Simulation summary

Formula & Symmetry & Functional & V/N [Å^3/atom] & observed \\
\hline
Rb2MnI4 & P21/m & r2SCAN+rVV10 & 43.2 & - \\
monoclinic cesium zinc indium telluride CsZn2InTe4 & P2 & r2SCAN & 40.8 & - \\
triclinic cadmium cobalt iron oxide Cd2CoFeO6 & P-1 & r2SCAN+U & 10.7 & - \\
monoclinic Ba3O(CO4) & C2/c & r2SCAN & 15.7 & - \\
orthorhombic potassium copper manganese fluoride K2CuMnF6 & Fmmm & r2SCAN+U & 13.9 & - \\
orthorhombic Co2Ge (dicobalt germanide) & Pnma & r2SCAN & 11.3 & - \\
cubic calcium nickel manganese oxide CaNi4Mn3O12 & Im-3 & r2SCAN & 9.3 & - \\
tetragonal lanthanum silver fluoride LaAgF4 & P4/mmm & r2SCAN & 16.0 & - \\
tetragonal manganese germanide Mn4Ge & I4/m & r2SCAN & 14.2 & - \\
triclinic potassium mercury scandium oxide KHgScO3 & P-1 & r2SCAN & 15.7 & - \\
orthorhombic lithium titanium chloride LiTiCl3 & Fddd & r2SCAN+U+rVV10 & 20.7 & - \\
CaMnSi & P4/nmm & r2SCAN & 20.7 & volume = 20.82 Å³/atom (diffraction) \\
KPt2ScO6 & C2/m & r2SCAN & 16.0 & - \\
orthorhombic lutetium yttrium silver selenide LuYAg2Se4 & Imma & r2SCAN+rVV10 & 23.4 & - \\
cubic Pb3Al2O5Cl2 & I213 & r2SCAN+rVV10 & 17.6 & - \\
MnO & Pm & r2SCAN+U & 12.9 & MnO (Fm-3m): volume = 10.97 Å³/atom (diffraction) \\